Calculated properties

Formula	Symmetry	Functional	V/N [Å³ per atom]	measured
Sr2Pd9Al8	R-3m	DFT-PBE	17.4	-
Cs₂F₉SbTl₄	P1, No. 1	r2SCAN+rVV10	20.8	-
UO₂(O₂)·4H₂O	C2/c, No. 15	DFT-r2SCAN	9.8	volume = 9.79 Å³/atom (diffraction)
I₃La₃LiN	P3̄1m, No. 162	r2SCAN+rVV10	28.8	-